First-principles data

Zr$_2$SnS$_2$Se$_4$ (P3m1), on the lattice of Zr2TiS2Se4 by evGW0@r²SCAN => computed E$_g$ (direct) 1.799 eV
potassium auride (Fm$\bar{3}$m) by DFT-HSE06 => computed band gap E$_g$ 2.64 eV
TiNi$_2$Ga (P4/mmm) by DFT-r2SCAN => formation energy -0.42 eV per atom [experimental value: TiNi2Ga (Fm-3m): formation enthalpy = -170 kJ/mol (give or take 0.023, by high-temperature direct reaction calorimetry)]
gamma titanium monoaluminide, -3% uniaxial strain along [001] by DFT-PBEsol => lowest zone-centre optic mode frequency (negative when imaginary) 285.4 cm⁻¹
TiVGe (P4/nmm) by r²SCAN+rVV10 => formation energy -0.64 eV per atom
Cd$_2$ScGe (P4/mmm), on the lattice of Mg2ScGe by DFT-PBEsol (remark: doubtful) => Fermi-surface average of v$_F$ 7.418 10⁵ m/s
LaZnSi (I4$_1$md) by r²SCAN+SOC => formation energy -0.71 eV per atom
WC-type zirconium monotelluride, +2.4% biaxial strain in the (10-10) plane by DFT (LDA) => mean atomic volume 23.7 Å^3/atom [experimental value: unstrained ZrTe (P-6m2): volume = 23.63 Å³/atom (diffraction)]
MgRuRhSi (F$\bar{4}$3m) by DFT-HSE06 (remark: doubtful: it includes the strain energy of another functional's geometry) => formation energy -0.79 eV per atom
SrVF$_6$ (R$\bar{3}$m) by r²SCAN-L => formation energy -3.44 eV per atom
AgPS (Pnma) by DFT-r2SCAN => formation energy -0.17 eV per atom
SrGa (C2/m) by PET-OMAD-S (machine-learned potential) => maximum phonon frequency at Γ (simulation cell) 238.7 cm⁻¹
HfZrRh$_4$ (F$\bar{4}$3m) by DFT-r2SCAN => mass per unit volume 11.60 g/cc, average distance from each atom to its closest neighbor 2.728 angstrom, lattice constant a 7.307 angstrom, average nearest-neighbor distance at the 6-coordinate Rh site 2.583 angstrom
NaBiTi2O6 (Imm2) by AM05 => computed band gap E$_g$ 2.38 eV [experimental value: Bi0.5Na0.5TiO3 (rhombohedral perovskite, R3c): band gap = 3.07 eV (powder, UV-vis absorption)]
CaZn2P2 (P-3m1), +3% uniaxial strain along [11-20] by DFT-r2SCAN => mean ε$_{trans}$ -0.596 %
Ag2BeGeTe3Se (P1, #1), +3% biaxial strain in the (001) plane by DFT-HSE06 => longest Ag bond length in the first coordination shell 2.879 angstrom, out-of-plane strain normal to (001) -4.022 %
Zn$_4$AlGa$_3$P$_4$O$_4$ (P1) by DFT-r2SCAN => ε$_∞$ (isotropic average) 7.006, n$_{avg}$ (long-wavelength limit, mean over directions) 2.647
NaLiTe (P4$_2$/mmc) by PET-MAD-S 1.6 (machine-learned potential) => mean atomic volume 27.7 Å^3/atom [experimental value: NaLiTe (Pnma): volume = 25.07 Å³/atom (diffraction)]
InGa$_2$N$_2$As (Cm) by LAK (remark: doubtful: it includes the strain energy of another functional's geometry) => mixing energy relative to In$_3$N$_2$As and Ga$_3$N$_2$As in the Imm2 structure -1.386 meV/atom
rhombohedral Zn4SSeTe2 (R3m, #160) by Stillinger-Weber (force field) => c$_{44}$ 27.24 GPa, Poisson's ratio (Voigt–Reuss–Hill average) 0.325, longitudinal wave velocity of the polycrystalline aggregate 5.008 km/s, isotropic aggregate V$_S$ 2.552 km/s, Θ$_D$ (elastic) 291.4 K
ScZr$_3$ (Pmm2) by DFT-r2SCAN => ħω_p (directional average) 2.944 eV, direction-averaged ρλ 22.70 10⁻¹⁶ Ω m²
WNbO$_4$ (Imm2) by DFT-HSE06 (remark: doubtful: it includes the strain energy of another functional's geometry) => formation energy -1.99 eV per atom
BaFeAsO$_6$ (P312) by r²SCAN+rVV10 (remark: not the ground state) => harmonic mean of the directional hole effective masses 3.058 m_e, maximum local spin moment 2.417 Bohr magnetons
HgZn7S6Se2 (P3m1) by DD-RSH-CAM => computed band gap E$_g$ 2.58 eV